{"compound": "Mg2CdHg4Te7", "space_group": "R3m", "method": "r2SCAN meta-GGA", "cell volume per atom [Å³ per atom]": 35.0}
{"compound": "Eu2CN2Cl2", "space_group": "#12", "method": "DFT (PBEsol)", "cell volume per atom [Å³ per atom]": 19.4, "lab value": "volume = 20.79 Å³/atom (diffraction)"}
{"compound": "VPt2Se3Te3", "space_group": "P31m", "method": "rev-vdW-DF2", "cell volume per atom [Å³ per atom]": 23.1}
{"compound": "ZrNbC", "space_group": "#164", "system": "external pressure of 2.5 GPa", "method": "SevenNet-l3i5 (machine-learned potential)", "cell volume per atom [Å³ per atom]": 15.8}
{"compound": "BaLaNiSbO6", "space_group": "#8", "system": "external pressure of 4 GPa", "method": "HSE06 hybrid DFT", "cell volume per atom [Å³ per atom]": 12.7}
{"compound": "TaTi2", "space_group": "#227", "method": "HSE06 hybrid DFT", "cell volume per atom [Å³ per atom]": 17.5}
{"compound": "GeSc2S4", "space_group": "Cccm", "method": "PET-OMAD-S (machine-learned potential)", "cell volume per atom [Å³ per atom]": 20.0}
{"compound": "CaBiF6", "space_group": "P-3", "method": "SevenNet-l3i5 (machine-learned potential)", "remark": "doubtful", "cell volume per atom [Å³ per atom]": 23.0}
{"compound": "La2HfRh4Ge3", "space_group": "#115", "system": "+2% (100) biaxial strain", "method": "MACE-MPA-0 (machine-learned potential)", "cell volume per atom [Å³ per atom]": 19.9}
{"compound": "MgAg2TiSe4", "space_group": "I-4", "method": "PET-OMat-S (machine-learned potential)", "cell volume per atom [Å³ per atom]": 26.7}
{"compound": "Pb3Sn2SSe4", "space_group": "#160", "system": "-3% (0001) biaxial strain", "method": "DFT (PBEsol)", "cell volume per atom [Å³ per atom]": 26.2}
{"compound": "BaCaTaNbO6", "space_group": "#216", "system": "[001] axis strained uniaxially by +2%", "method": "r²SCAN+SOC", "cell volume per atom [Å³ per atom]": 13.4}
{"compound": "Zr2Ti2Au", "space_group": "Cmmm", "method": "DFT (PBEsol)", "cell volume per atom [Å³ per atom]": 18.8}
{"compound": "SiGeS4", "space_group": "#82", "system": "-3% (100) biaxial strain", "method": "DFT (PBEsol)", "cell volume per atom [Å³ per atom]": 21.5}
{"compound": "SrPdMnGe2", "space_group": "I-4m2", "method": "DFT (PBEsol)", "cell volume per atom [Å³ per atom]": 19.1}
{"compound": "Na2Ta2Se3S", "space_group": "#156", "method": "r2SCAN meta-GGA", "cell volume per atom [Å³ per atom]": 19.6}